DFT results

Within GGA-PBEsol, GaBAs2 (space group P-4m2) (at 9 GPa) is found to have a volume of 16.5 Å³ per atom. Within rev-vdW-DF2, GaS (space group R3m) ((0001)-plane biaxial strain: +3%) is found to have a volume of 22.6 Å³ per atom. Experiment gives unstrained GaS (P63/mmc) a volume of 21.57 Å³/atom (diffraction). Within r²SCAN, chalcopyrite CuGaSe₂ ((110)-plane biaxial strain: +1.5%) is found to have a volume of 22.2 Å³ per atom. Measurements on unstrained CuGaSe2 (I-42d) find a volume of 21.76 Å³/atom (293 K, diffraction). CsNdO₂ (space group R-3m) (P = 8 GPa) was studied in HSE06, where its volume equals 18.3 Å³ per atom. In the lab, CsNdO2 (P63/mmc) at ambient pressure shows a volume of 20.03 Å³/atom (diffraction). Within LDA, Ca3GeS4 (space group Pmm2) is found to have a volume of 21.4 Å³ per atom. Within GGA-PBEsol, ScTiPt₂ (space group P4/mmm) is found to have a volume of 16.4 Å³ per atom. NbV₂N (space group C2/m) was studied in GGA-PBEsol, where its volume equals 12.2 Å³ per atom. Within HSE06, BaV₂O₆ (space group Pbam) is found to have a volume of 13.3 Å³ per atom. Within GGA-PBEsol, half-Heusler LiAlSi is found to have a volume of 17.1 Å³ per atom. Measurements on LiAlSi (F-43m) find a volume of 17.38 Å³/atom (diffraction). Within GGA-PBEsol, ordered Al₀.₂₅In₀.₇₅N (space group Pm-3m) is found to have a volume of 11.7 Å³ per atom. Hg4CdSe2Te3 (space group Imm2) was studied in LDA, where its volume equals 31.4 Å³ per atom. Within SCAN+rVV10, Li3PO4 (space group P-43m) is found to have a volume of 14.9 Å³ per atom. Experimentally, Li3PO4 (Pnma) has a volume of 9.93 Å³/atom (diffraction). HfMg5 (space group P2/m) was studied in r²SCAN+rVV10, where its volume equals 21.7 Å³ per atom. Cd₂Hg₂ZnSe₅ (space group Imm2) was studied in GGA-PBEsol, where its volume equals 27.2 Å³ per atom. Within r²SCAN+rVV10, TiNiGe (space group P-62m) is found to have a volume of 13.6 Å³ per atom. Within HSE06, Cu₃InC (space group Pm-3m) is found to have a volume of 13.1 Å³ per atom. CsKAsF₆ (space group P3m1) was studied in r²SCAN, where its volume equals 17.4 Å³ per atom. Within r²SCAN, Zr3VIn2C2 (space group P3m1) is found to have a volume of 17.1 Å³ per atom. TlZrS2Cl (space group P21/m) was studied in r²SCAN, where its volume equals 27.0 Å³ per atom. Within HISS, BaAg₂SnTe₄ (space group I222) is found to have a volume of 34.8 Å³ per atom. Ag₃Ge (space group Pm-3m) was studied in HSE06, where its volume equals 17.7 Å³ per atom. Within GGA-PBEsol, CuNbO₃ (space group R-3) is found to have a volume of 11.1 Å³ per atom. Measurements on CuNbO3 (C2/m) find a volume of 13.54 Å³/atom (diffraction). Within r²SCAN, Pd2Cu2InSn (space group I4mm) (+1.6% biaxial strain in the (110) plane) is found to have a volume of 16.9 Å³ per atom. Within GGA-PBEsol, Cu₂SiSe₃ (space group Imm2) (P = 2 GPa) is found to have a volume of 19.8 Å³ per atom.